{"formula": "titanium cobalt nickel silicide (Ti₂CoNi₂Si₄)", "sg": "P3m1", "case": "neutral Ni_Co center, 36 atoms/cell", "xc": "SOGGA", "electronic DOS in a window of about ±0.4 eV centered on the Fermi energy [states/eV per atom]": 0.296}
{"formula": "copper indium tin antimonide (Cu₆In₂SnSb)", "sg": "Pmm2", "xc": "optB86b-vdW", "electronic DOS in a window of about ±0.4 eV centered on the Fermi energy [states/eV per atom]": 0.311}
{"formula": "cadmium tin selenide (Cd₄SnSe₅)", "sg": "C2/m", "xc": "r²SCAN", "electronic DOS in a window of about ±0.4 eV centered on the Fermi energy [states/eV per atom]": 0.096}
{"formula": "La2YSb2", "sg": "P4/mbm", "case": "Sn substituting for Sb, 1 in 16", "xc": "r2SCAN+SOC", "electronic DOS in a window of about ±0.4 eV centered on the Fermi energy [states/eV per atom]": 0.809}
{"formula": "intermetallic TaNi₁₄Ga", "sg": "P4/mmm", "case": "neutral Va_Ni center (site 2 of 5), 32 atoms/cell", "xc": "r²SCAN", "electronic DOS in a window of about ±0.4 eV centered on the Fermi energy [states/eV per atom]": 0.902, "spin polarization near EF [%]": -63.70, "net spin magnetic moment per cell [μB]": 12.98, "max. atomic spin moment ms [μB]": 0.979}
{"formula": "strontium copper germanide (SrCuGe)", "sg": "P6₃/mmc", "xc": "GGA-PBEsol", "electronic DOS in a window of about ±0.4 eV centered on the Fermi energy [states/eV per atom]": 0.688}
{"formula": "intermetallic ScTiIrNi", "sg": "F4̄3m", "xc": "HSE", "electronic DOS in a window of about ±0.4 eV centered on the Fermi energy [states/eV per atom]": 0.577}
{"formula": "La2PtSe", "sg": "P63/mmc", "case": "neutral Se vacancy, 32-atom cell", "xc": "rev-vdW-DF2", "electronic DOS in a window of about ±0.4 eV centered on the Fermi energy [states/eV per atom]": 0.726}
{"formula": "Ti₆BSb₂", "sg": "P6̄2m", "xc": "HISS", "electronic DOS in a window of about ±0.4 eV centered on the Fermi energy [states/eV per atom]": 0.263}
{"formula": "Co", "sg": "Fm-3m", "xc": "LDA", "electronic DOS in a window of about ±0.4 eV centered on the Fermi energy [states/eV per atom]": 1.306, "spin polarization near EF [%]": -37.30, "max. atomic spin moment ms [μB]": 1.565, "lab value": "Co (cubic close-packed (fcc), nanocrystalline, Fm-3m): ordered moment 1.8 μB (film, 21.6 nm, for Co, 300 K, SQUID magnetometry)"}
{"formula": "intermetallic FeCo₇Ni₂", "sg": "P3m1", "xc": "HSE12s", "remark": "doubtful: the run may have ended in a false, metastable or unconverged electronic or spin state", "electronic DOS in a window of about ±0.4 eV centered on the Fermi energy [states/eV per atom]": 0.339, "spin polarization near EF [%]": -41.20, "max. atomic spin moment ms [μB]": 3.117}
{"formula": "CsCl-type RhIn", "sg": "Pm3̄m", "case": "Cr_Rh center, 1 in every 16 substituted", "xc": "GGA-PBEsol", "electronic DOS in a window of about ±0.4 eV centered on the Fermi energy [states/eV per atom]": 0.505, "spin polarization near EF [%]": 1.11, "net spin magnetic moment per cell [μB]": 2.561, "max. atomic spin moment ms [μB]": 3.209}